Simulation summary

| formula | space group | case | method | result | observed |
|---|---|---|---|---|---|
| Nb2Pd3 | Fmmm | - | MS-B86bl | N(E) within ~0.4 eV of EF 0.722 states/eV per atom | - |
| LiBa2PtO6 | Fm-3m | - | LDA | N(E) within ~0.4 eV of EF 0.724 states/eV per atom | - |
| Sb6SeTe8 | P3m1 | Bi substituting for Te (site 7 of 8), 1 in 32 | r2SCAN+D3(BJ) | calculated E_LUMO − E_HOMO 0.000 eV | - |
| Sr2Cu3O5 | Cmmm | substitutional In impurity at the Cu site (In_Cu) (site 1 of 2), 1 in 12 | PET-MAD-S 1.6 (machine-learned potential) | energy of substitution -0.52 eV | - |
| In2Ga2P3As | Pm | Pb substituting for In (site 1 of 4), 1 in 8 | r²SCAN | lattice constant a 7.082 Å; lattice constant b 4.052 Å; c lattice constant 13.54 Å; ⟨d⟩ from the doped site to its 4 NNs 2.677 Å; relative change in volume per atom 1.424 % | - |
| SrCaIn2Al2TeSe7 | P1 | - | r²SCAN | calculated bandgap 1.69 eV | - |
| TiCoNi2Al4 | P4/mmm | Nb substituting for Ti, 1 in 4 | r²SCAN | lattice constant a 3.958 Å; c lattice constant 6.537 Å; ⟨d⟩ from the doped site to its 12 NNs 2.734 Å; relative change in volume per atom 0.542 % | - |
| eulytine (bismuth orthosilicate) | - | - | HISS | calculated widest gap in the density of states around EF 5.990 eV; calculated E_LUMO − E_HOMO 5.990 eV | optical gap 4.35 eV (single crystal, transmission cut-off wavelength) |